At the WC level, L10 NiFe (P4/mmm, #123) (uniaxial [001] strain of -0.75%) shows a theoretical band gap of 0.00 eV.
At the PW91 level, Ag₂TaNbO₆ (silver tantalum niobium oxide) (C2/c, #15) shows an electron band mass of 0.81 m0.
At the LAK level, IrPt2PdSi4 (Pm) (remark: doubtful: it includes the strain energy of another functional's geometry) shows a formation enthalpy of -0.58 eV per atom.
At the Stillinger-Weber (force field) level, Cd5Zn3S8 (Cm) shows a volume of 22.8 A^3/atom.
According to rVV10, PtCu3Sn4 (P2/m) (remark: doubtful: it includes the strain energy of another functional's geometry) has a formation enthalpy of -0.11 eV per atom.
At the r2SCAN meta-GGA level, MgGeN₂ (R3m, #160) shows a GH of 73.33 GPa, an E_VRH of 188.7 GPa, an elastic stiffness constant C11 of 284.9 GPa, an elastic stiffness constant C12 of 94.15 GPa and an elastic stiffness constant C13 of 60.52 GPa.
According to DFT (PBEsol), AlSb (R-3m) has a volume of 22.2 A^3/atom. When AlSb (F-43m) is measured, the volume is 28.86 Å³/atom (diffraction).
According to LDA (VWN), O3-NaCoO₂ (R-3m, #166) (at 10 GPa) (remark: doubtful) has a direction-averaged hole mass mh (harmonic mean) of 3.478 m0.
At the revTPSS level, InSn intermetallic (P6₃/mmc, #194) shows a volume of 28.2 A^3/atom.
At the PBEsol+D3(BJ) level, ScGaZnO4 (R3m) shows a lowest optical phonon frequency at Γ (imaginary shown as negative) of 99.86 cm⁻¹.
According to r2SCAN meta-GGA, Hf₂SnGeO₈ (Immm, #71) has a lowest optical phonon frequency at Γ (imaginary shown as negative) of 56.47 cm⁻¹.
According to RPBE, a 2D form of MoSeTe (remark: doubtful) has a VBM depth below vacuum of 4.70 eV.
According to DFT (PBEsol), Cd₂Zn₂S₃Se (P3m1, #156) has a volume of 22.7 A^3/atom.
According to DFT (PBE), Ba₂AlNbSe₆ (barium aluminum niobium selenide) (P4/mmm, #123) has a mean density of states in a window of roughly ±0.2 eV centred on EF of 0.306 states/eV per atom.
According to HSE06@PBE, beta-PbO (Pbcm starting structure) has a theoretical band gap of 2.98 eV. Measurements on PbO (Pbcm) find a band gap of 2.8 eV (massicot (β), approximate value).
At the r2SCAN meta-GGA level, AcH₂ (actinium hydride) (Fm-3m, #225) (uniaxially strained by -2.25% along [111], zero transverse strain) (remark: without LO-TO splitting) shows an ω_max(Γ) of 973 cm⁻¹.
According to WC, K₂CoPdF₆ (potassium cobalt palladium fluoride) (P4/mmm, #123) (remark: doubtful: a missing or small moment may come from starting with too little spin, or none) has a total magnetic moment per atom of 0.25 Bohr magnetons per atom.
According to PET-MAD-S 1.6 (machine-learned potential), Ca2Sc2CAs2 (P-6m2) (+3.6% uniaxial strain along [0001]) has a volume of 23.8 A^3/atom.
At the PBE+U level, K₃Fe₂F₉ (potassium iron fluoride) (P-62c, #190) shows a formation enthalpy of -2.88 eV per atom.
According to revPBE, MnPdNiGe (manganese palladium nickel germanide) (F-43m, #216) has a mean density of states in a window of roughly ±0.2 eV centred on EF of 0.535 states/eV per atom, a mean Fermi velocity ⟨vF⟩ of 5.099 10⁵ m/s, a degree of spin polarisation around EF of -15.53 % and a maximum local spin moment of 3.789 Bohr magnetons.
At the DFT (PBE) level, HfZrTi₂O₈ (hafnium zirconium titanium oxide) (Pmm2, #25) ([001], [010] shear strain component = +4.5%) shows an electron band mass of 0.75 m0.
According to DFT-LDA, GaAl3P3As (R3m) (+1.2% uniaxial strain along [0001]) has an electron band mass of 0.33 m0.
At the rVV10 level, SiC (P3m1, #156) shows a unit-cell edge length a of 2.818 angstrom, a cell length c of 10.18 angstrom, a ρ of 2.852 g/cc and an average nearest-neighbor distance of 1.804 angstrom. As measured, SiC (α, P63mc) has a density of 3190 kg/m³ (ceramic).
According to PBE+U, NaGd₃GeS₇ (P6₃, #173) has a formation enthalpy of -1.79 eV per atom.